DFT results

r²SCAN gives a (100)-oriented TiHf4C5 surface (space group #87) (t_film = 3.6 Å) a work function of 3.66 eV.

MS-B86bl gives a (010)-oriented Ni2CoMo3Si3 surface (space group #44) (t_film = 8.1 Å) (remark: doubtful: it includes the strain energy of another functional's geometry) a surface energy of 1.87 J/m2.

HISS+SOC gives the (110) surface of Cs2TiF6 (space group Fm-3m) (9.5 Å film) a calculated smallest direct gap of 8.093 eV.

HSE06 gives the (110) surface of Zr3Te (space group P4/mmm) (7.8 Å film) (remark: doubtful: it includes the strain energy of another functional's geometry) a surface energy of 1.42 J/m2.

r²SCAN predicts that an In_{Hg} center (site 1 of 2) in Hg3CdTe4 (space group #38) (1 in every 12 substituted) has a substitution energy of -0.06 eV.

MACE-MPA-0 (machine-learned potential) gives Cr5V (space group #65) a formation energy of -0.03 eV/atom.

HSE06 gives a Hf_{Ca} center in powellite (MoCaO4) (1 in every 4 substituted) a calculated widest gap near the Fermi level of 2.797 eV, a calculated gap between filled and empty levels of 1.369 eV and a net spin moment of the cell of 2 μB. In the lab, undoped MoCaO4 (I41/a) shows a band gap of 4.76 eV (single crystal, optical absorption edge).

r²SCAN predicts that a (110)-oriented B2 CdTm surface (t_film = 5.2 Å) has a calculated band gap of 0.00 eV.

r²SCAN predicts that L21 AlCo2Nb has a density of states within about 0.4 eV of the Fermi level of 0.247 states/eV per atom, a spin polarisation near the Fermi level of 90.62 % and a largest spin moment on one atom of 1.179 μB. Measurements on AlCo2Nb (Fm-3m) find an ordered moment of 0.67 μB (for Co).

HISS predicts that a Vac_{In}^{×} center in In3AgPdIrY3 (space group #143) (calculated in a cell of 27 atoms) has a density of states within about 0.4 eV of the Fermi level of 0.415 states/eV per atom.

r²SCAN predicts that Ru3Rh2Co5 (space group P3m1) has a density of states within about 0.4 eV of the Fermi level of 1.082 states/eV per atom, a spin polarisation near the Fermi level of -11.72 % and a largest spin moment on one atom of 2.052 μB.

r²SCAN predicts that a Si_{P} center (site 1 of 2) in Sn2Mg2P3As (space group #5) (1 in every 12 substituted) has a lattice constant a of 13.11 Å, a lattice constant b of 5.973 Å, a lattice constant c of 5.952 Å, a mean distance from the doped site to its 4 nearest neighbours of 2.627 Å and a change in volume per atom of 0.809 %.